Calculated properties

We ran PBE+D3(BJ) on hexagonal lanthanum sesquioxide [#191] (at a (0001) biaxial strain of +2%) and found that its theoretical widest gap near the Fermi level is 1.653 eV and its theoretical gap between filled and empty levels is 1.653 eV. Measurements on unstrained La2O3 (P-3m1) find a band gap of 5.5 eV.
We ran PBE+D3(BJ) on antimony at the tin position (Sb_Sn) (site 2 of 2) in trigonal S₃Se₃Sn₂Ti [#156] (1 in every 8 substituted) (remark: doubtful: the moment doesn't fit the electron count, so bands are partly filled on this k-mesh) and found that its net spin moment of the cell is 0.556 μB and its largest spin moment on one atom is 0.067 μB.
We ran PET-MAD-S 1.6 (machine-learned potential) on orthorhombic CdClI₃Rb₂ [#71] (remark: doubtful: the cell and its end members may not have kept one structure) and found that its energy of mixing from Rb2CdCl4 and Rb2CdI4 in the I4/mmm structure is -7.912 meV/atom.
We ran GGA-PBEsol on the (11-20) surface of Sc3AlN4 [R-3m] (7.8 Å film) and found that its ionization energy is 3.4 eV.
We ran GGA-PBEsol on 1T-lithium titanium disulfide and found that its density of states within about 0.4 eV of the Fermi level is 0.445 states/eV per atom.
When chlorine at the selenium position (Cl_Se) (site 2 of 2) in monoclinic Pb₅S₂Se₃ [#12] (x_Cl = 16.7%) is calculated with GGA-PBE, the theoretical widest gap near the Fermi level is 0.340 eV and the theoretical gap between filled and empty levels is 0.000 eV.
When zinc-blende GeC [F-43m] is calculated with PET-OMat-S (machine-learned potential), the volume is 12 Å³/atom.
When a (110)-oriented tetragonal CdMgSe₂ surface [#122] (12.7 Å thick layer) is calculated with r²SCAN, the electron affinity is 3.9 eV.
When a neutral Pt interstitial in SnPtSe4 [P-3m1] (24-atom cell) is calculated with PBE+D3(BJ), the density of states within about 0.4 eV of the Fermi level is 0.234 states/eV per atom.
We ran GGA-PBE on a neutral oxygen vacancy defect (Vac_O) in trigonal CdMoO₆Sn [#149] (27-atom simulation cell) (remark: doubtful: the moment doesn't fit the electron count, so bands are partly filled on this k-mesh) and found that its theoretical widest gap near the Fermi level is 1.959 eV and its theoretical gap between filled and empty levels is 0.000 eV.
We ran PBE+D3 on cubic Cl₃FRb₄ [#221] and found that its volume is 35 Å³/atom.
We ran GGA-PBE on a (100)-oriented orthorhombic MgSeTe₄Zn₄ surface [#44] (6.5 Å thick layer) and found that its surface energy is 0.3 J/m2.
When hexagonal HgPbSeTe [#186] is calculated with PBE+D3(BJ), the volume is 35 Å³/atom.
We ran GGA-PBE on cubic CdHg₃Se₄ [#215] and found that its volume is 31 Å³/atom.
When o-hafnium(IV) oxide [#29] is calculated with HSE06@PBE, the theoretical widest gap near the Fermi level is 6.213 eV and the theoretical gap between filled and empty levels is 6.213 eV. In the lab, HfO2 (phase not stated) shows a band gap of 5.8 eV (approximate).
We ran SevenNet-l3i5 (machine-learned potential) on orthorhombic B₄NbTa [#71] and found that its volume is 9 Å³/atom.
When cubic AsLiMg [#216] is calculated with GGA-PBE, the theoretical band gap is 1.4 eV.
We ran GGA-PBEsol on monoclinic AlAs₂Ga [#8] and found that its highest zone-centre vibration of the computed cell is 357.9 cm⁻¹.
We ran r²SCAN on a two-dimensional crystal of carbon (remark: doubtful) and found that its work function is 4.3 eV.
We ran GGA-PBE on fcc elemental lead and found that its volume is 32 Å³/atom. When Pb (Fm-3m) is measured, the volume is 30.32 Å³/atom (diffraction).
We ran PBE+D4 on a (010)-oriented monoclinic AlGaIn₂N₄ surface [#8] (8.4 Å thick layer) and found that its theoretical smallest direct gap is 0.792 eV.
When hexagonal AlCoGaZr₆ [#174] is calculated with rSCAN, the density of states within about 0.4 eV of the Fermi level is 0.965 states/eV per atom.
When the (10-10) surface of wurtzite GaSb [P63mc] (11.2 Å film) is calculated with GGA-PBEsol, the electron affinity is 4.1 eV. In the lab, GaSb (zinc blende, F-43m) shows an electron affinity of 4.06 eV.
We ran GGA-PBE on P substituting for As (3-fold site) in ReFeAs [P-62m] (1 in 9) and found that its substitution energy is -1.6 eV.
We ran Stillinger-Weber (force field) on Hg2ZnCdTe4 [I-42m] and found that its volume is 32 Å³/atom.
When a (100)-oriented orthorhombic O₄TiW surface [#31] (5.7 Å thick layer) is calculated with GGA-PBEsol, the surface energy is 1.3 J/m2.
When orthorhombic Mo₂Ta₂W [#69] is calculated with EAM (force field), the lowest optical phonon at the zone centre (negative if imaginary) is 63.75 cm⁻¹.
When a two-dimensional crystal of rhombohedral GaInSeTe [#160] (2 monolayers) is calculated with GGA-PBEsol, the mean electron effective mass is 0.13 m_e.
We ran r²SCAN on monoclinic O₇SSi₂Zr₂ [#8] and found that its mean electron effective mass is 1.86 m_e.
We ran r²SCAN on a neutral Br-on-Cl antisite in Li6O2ClBr [P4/mmm] (40-atom cell) and found that its mean outward shift of the defect site's first shell of neighbours is 0.027 Å and its largest shift of a host atom is 0.029 Å.
When Si2GeO6 [C2] is calculated with GW (G₀W₀@PBEsol), the theoretical band gap is 7.8 eV.
We ran GGA-PBEsol on rhombohedral CoFeSi₄ [#166] and found that its volume is 13 Å³/atom.